Computed values

M'-LuTaO4 (P2/c, monoclinic) / r2SCANh / volume 11.8 Å³/atom; vs experiment: volume 11.92 Å³/atom (diffraction)